DFT results

B2 CoFe [No. 221] / LDA / volume: 10.6 Å3/atom; vs expt.: volume = 11.66 Å³/atom (diffraction)
InGa₂P₃ [No. 119], at 8 GPa / PBEsol (remark: without LO-TO splitting) / maximum zone-center phonon frequency (no LO-TO splitting): 392 1/cm
PdAu₂Zn₂ [No. 166], at 1.5 GPa / MS0 / calculated energy gap: 0.00 eV
chalcopyrite AgInSe2 [I-42d] / MS2 / calculated energy gap: 0.24 eV; vs expt.: band gap = 1.22 eV (chalcopyrite, 13 K, optical absorption)
Be₂Cd₂Se₃S [No. 8] / r2SCAN (remark: without LO-TO splitting) / maximum zone-center phonon frequency (no LO-TO splitting): 504 1/cm
BAl₂PAs₂ [No. 119] / LDA / softest optical mode frequency at q = 0 (negative if unstable): 104.6 1/cm
Sn₂PbSi [No. 160] / PBEsol / softest optical mode frequency at q = 0 (negative if unstable): 17.20 1/cm
YAg₅As [No. 123] / HSE06 / electronic density of states near the Fermi level (within about 0.2 eV): 0.341 states/eV per atom
Ti₂V₂CN [No. 44] / MACE-MPA-0 (machine-learned potential) / E_f: -0.83 eV/atom
LiYSSe [R3m] / MS1 / harmonic mean of the directional hole effective masses: 0.898 m0
Ti₂PtPdIn₂ [No. 187] / r2SCAN / electronic density of states near the Fermi level (within about 0.2 eV): 0.674 states/eV per atom / isotropically averaged Drude plasma energy: 4.717 eV / ωp (basal plane): 3.125 eV / Drude plasma frequency for light polarized along c: 6.871 eV / orientation-averaged ρλ product: 11.11 10⁻¹⁶ Ω m² / ρλ figure of merit for basal-plane transport: 23.23 10⁻¹⁶ Ω m²
CdAs₂PbO₆ [No. 146] / r2SCAN / volume: 16.9 Å3/atom
Na3Sr3AsSb2 [P-62m] / vdW-DF2 / softest optical mode frequency at q = 0 (negative if unstable): 78.15 1/cm
Mg₂Si₂P₂SbAs [No. 1] / PBEsol / volume: 23.3 Å3/atom
Cd2ScPd2 [C2/m] / HSE12 / calculated energy gap: 0.00 eV
B₃P₂Sb [No. 156], +1% biaxial strain in the (0001) plane, other dimensions held / PBE0 / calculated energy gap: 1.70 eV